C4H12F2Ga2N2O8P2 (P-1): theory against experiment

Volume
- calculated, r2SCAN+rVV10: 8.44 Å³/atom
- lab: 8.72 Å³/atom (293 K, diffraction)